Calculated properties

C8H7BrO2 (P-1), -1% biaxial strain in the (001) plane
functional: PET-OMAD-S+D3(BJ) (machine-learned potential)
volume per atom: 9.9 Å3/atom
observed: unstrained C8H7BrO2 (P-1): volume = 10.70 Å³/atom (173 K, diffraction)

In₂Al₄As₅Bi (P3m1, trigonal), biaxially strained by -2.25% in the (0001) plane
functional: r²SCAN
volume per atom: 25.2 Å3/atom